[GGA-PBEsol] ZnHfF₆ (No. 148), on the lattice of ZnTiF6 (remark: without LO-TO splitting): highest phonon wavenumber at q = 0 (without LO–TO splitting) = 648 cm-1
[GGA-PBEsol] Pd₃Al (No. 139): mean atomic volume = 14.3 Å³ per atom
[r²SCAN] LaSc₃O₆ (No. 146) (remark: doubtful): hole effective mass (harmonic mean over directions) = 2.220 m_0
[HSE] GeSi₂C₃ (No. 156): computed VBM–CBM gap = 2.43 eV
[r2SCAN+D3(BJ)] Zr₃S₅Te (No. 156), +3% uniaxial strain along [11-20]: density of states N(E) averaged over approximately E_F ± 0.2 eV = 0.180 states/eV per atom, energy difference ΔE with respect to the unstrained lattice = 7.605 meV atom⁻¹, uniaxial normal stress (compression negative) = 3.325 GPa
[PET-MAD-S 1.6 (machine-learned potential)] Zr₂Ti₂CN (No. 65): ω_max(Γ) of the simulation cell = 619.5 cm-1, alloy formation enthalpy from the Cmmm parent compounds Zr₄CN and Ti₄CN = 10.72 meV atom⁻¹
[TM] Gd₃ScC (No. 221), on the lattice of Gd3ScO: density of states N(E) averaged over approximately E_F ± 0.2 eV = 1.293 states/eV per atom, spin polarization near the Fermi level = 11.44 %, largest on-site spin moment = 6.925 μ_B
[r²SCAN] MoCo₂Al₃ (No. 123): mean atomic volume = 12.5 Å³ per atom
[HSE] InGaZnO₄ (No. 160), -0.5% biaxial strain in the (10-10) plane: computed minimum direct band gap = 2.977 eV; vs measured: unstrained InGaZnO4 (R-3m): band gap = 3.27 eV (powder, optical gap)
[HSE] Cs₂PbCl₄Br₂ (No. 139): crystallographic density D_x = 3.958 g/cm³, mean distance to the closest neighbouring atom = 2.863 Å, unit-cell edge length a = 7.819 Å, c-axis length = 10.63 Å, average of the 6 shortest interatomic distances from the Pb site = 2.589 Å
[HSE03] YB (No. 63): mean atomic volume = 18.4 Å³ per atom
[WC] RuGe₂ (No. 12), at 15 GPa: density of states N(E) averaged over approximately E_F ± 0.2 eV = 0.198 states/eV per atom
[r²SCAN] rock-salt CsF (Fm-3m), +1.6% uniaxial strain along [001], other dimensions held: computed minimum direct band gap = 6.187 eV
[TM] AlCu (No. 191), -1.2% uniaxial strain along [1-100]: mean atomic volume = 14.6 Å³ per atom; vs measured: unstrained AlCu (C2/m): volume = 14.03 Å³/atom (diffraction)
[HSE12s] LuHfZr₂ (No. 65): computed VBM–CBM gap = 0.00 eV
[r2SCAN+D3(BJ)] SnH (No. 166): mean atomic volume = 19.6 Å³ per atom
[LAK] Ti₂W₄CN₅ (No. 156) (remark: doubtful: it includes the strain energy of another functional's geometry): ΔE_f = -0.60 eV atom⁻¹
[r²SCAN] SnGe (No. 187) (remark: without LO-TO splitting): highest phonon wavenumber at q = 0 (without LO–TO splitting) = 262 cm-1
[HSE] CdSiTeO₆ (No. 149): crystallographic density D_x = 5.888 g/cm³, mean distance to the closest neighbouring atom = 1.867 Å, unit-cell edge length a = 4.911 Å, c-axis length = 4.915 Å, average of the 6 shortest interatomic distances from the Si site = 1.794 Å
[LDA] rutile VO2 (P42/mnm) (remark: without LO-TO splitting): highest phonon wavenumber at q = 0 (without LO–TO splitting) = 731 cm-1; vs measured: VO2 (low-temperature phase, P21/c): highest zone-centre phonon = 710 cm⁻¹ (infrared-active, E perpendicular to a_m, infrared spectroscopy)
[r²SCAN] NiAl4Ge (P4/mmm): density of states N(E) averaged over approximately E_F ± 0.2 eV = 0.283 states/eV per atom
[rMS-RPBEl] Sc₂S (No. 139): density of states N(E) averaged over approximately E_F ± 0.2 eV = 0.723 states/eV per atom
[r²SCAN] HfNiBi (No. 216), -1.5% biaxial strain in the (110) plane: mean atomic volume = 19.7 Å³ per atom
[GGA-PBEsol] CuZnHgBO₄ (No. 82): lowest ω_opt(Γ) (< 0 if imaginary) = -52.68 cm-1
[AM05] ZrPt₈ (No. 139): density of states N(E) averaged over approximately E_F ± 0.4 eV = 0.855 states/eV per atom
[HSE] Na₂HfBr₂I₄ (No. 12): ΔE_f = -1.41 eV atom⁻¹
[rVV10] Pb₂SnBr₆ (No. 166): m_e* = 0.39 m_0
[r2SCAN+D3(BJ)] La2Al2O2Se3S (Pmc21) (remark: without LO-TO splitting): highest phonon wavenumber at q = 0 (without LO–TO splitting) = 817 cm-1
[r2SCAN0] GaAsS₄ (No. 82), at 3 GPa: computed minimum direct band gap = 4.103 eV
[r²SCAN] MgLa₃Y₂ (No. 123), +1.5% uniaxial strain along [110] (remark: doubtful: it relaxed to a cell whose proportions differ from the given one's by over 8%): lowest ω_opt(Γ) (< 0 if imaginary) = 46.87 cm-1
[HSE06+D3] Sr₂CdBr₆ (No. 162), at 1.5 GPa: computed minimum direct band gap = 4.273 eV
[DD-r2SCANH] SnO₂ (No. 12): computed minimum direct band gap = 4.937 eV; vs measured: SnO2 (P42/mnm): band gap = 3.6 eV (300 K, optical)